First-principles data

AgO<sub>2</sub> (space group Pa-3, #205)
functional: r²SCAN
magnetic moment per atom: 0.0 μB/atom

IrPtSn2 (space group P-3m1), (10-10) surface
functional: learned potential, on a structure that it relaxed and DFT didn't
CO adsorption energy from a machine learning potential (structure relaxed with that potential, not DFT): -1.26 eV

LiTaO<sub>2</sub> (space group R-3m, #166)
functional: r²SCAN
magnetic moment per atom: 0.0 μB/atom

SrPtO3 (space group Pnma)
functional: r²SCAN
formation energy per atom: -1.7 eV per atom

CsDyS<sub>2</sub> (space group P6<sub>3</sub>/mmc, #194), (10-11) surface plane
functional: r²SCAN+rVV10
specific surface energy: 0.7 J/m^2

tetragonal CsZn4As3 (space group P4/mmm, No. 123)
functional: r²SCAN
cell volume per atom: 23 Å^3/atom
lab value: volume = 23.08 Å³/atom (200 K, diffraction)

Fe<sub>4</sub>AlSi (space group P3m1, #156)
functional: r²SCAN
maximum local magnetic moment: 2.74 μ_B
μ_0M_s: 1.45 T
unsigned degree of spin polarisation at E<sub>F</sub>: 43 %
energy of the lowest non-ferromagnetic order relative to the ferromagnetic state: 8 meV per magnetic atom

Na<sub>2</sub>Y<sub>2</sub>Zr<sub>2</sub>N<sub>5</sub> (space group P-3m1, #164)
functional: r²SCAN+rVV10
rigidity modulus: 35 GPa
modulus of elasticity in tension: 94 GPa

Ti<sub>4</sub>N<sub>5</sub> (space group I4/m, #87)
functional: r²SCAN
degree of elongation of the equilibrium particle shape: 1.02
degree of flatness of the equilibrium particle shape: 1
percentage area of the main crystallographic form in the equilibrium habit: 52 %
surface energy weighted by Wulff facet area fractions: 1.33 J/m^2
formation energy of a 5-nanometer particle: -1.606 eV per atom
equilibrium morphology sphericity: 0.85

YScCu<sub>4</sub> (space group F-43m, #216), (311) surface plane
functional: r²SCAN
specific surface energy: 1.3 J/m^2

Y<sub>4</sub>ON<sub>3</sub> (space group R-3m, #166)
functional: r²SCAN+rVV10
incompressibility: 168 GPa

Ta<sub>4</sub>B<sub>4</sub>Sb (space group Immm, #71), (001) surface plane
functional: r²SCAN
specific surface energy: 0.0 J/m^2

ScIr<sub>3</sub>B (space group Pm-3m, #221)
functional: r²SCAN
cell volume per atom: 14 Å^3/atom
lab value: volume = 12.79 Å³/atom (diffraction)

Bi<sub>12</sub>ZnGa<sub>11</sub>O<sub>48</sub> (space group Cmmm, #65)
functional: HSE
crystal density: 8.11 g/cc
decomposition energy ΔE<sub>d</sub> (compound minus competing phases): 152 meV atom⁻¹

VWC<sub>2</sub> (space group P6<sub>3</sub>/mmc, #194)
functional: r²SCAN
formation energy per atom: -0.2 eV per atom

CuCdZnTe<sub>3</sub> (space group Cm, #8), (211) surface plane
functional: r²SCAN+rVV10
specific surface energy: 0.5 J/m^2